First-principles data

CdO (P63/m) was studied in DFT-r2SCAN, where its cell volume per atom equals 19.7 A^3/atom. Measurements on CdO (Fm-3m) find a volume of 12.95 Å³/atom (diffraction).